Computed values

MS2 gives L10 FePt a local spin moment on Fe of 3.09 μB and a local spin moment on Pt of 0.00 μB. In experiments on it, the ordered moment is 2.8 μB (for Fe, by neutron diffraction, on a bulk sample).
r2SCAN meta-GGA predicts that barium bismuth iron sulfide (Ba2BiFeS5) (Pnma) has a local spin moment on Fe of 3.49 μB. Experiment gives Ba2BiFeS5 (Pnma) an ordered moment of 3.78 μB (orthorhombic Pnma, for Fe, neutron powder diffraction).
DFT (PBEsol) predicts that chalcopyrite AgFeSe2 (I-42d) has a local spin moment on Fe of 2.92 μB.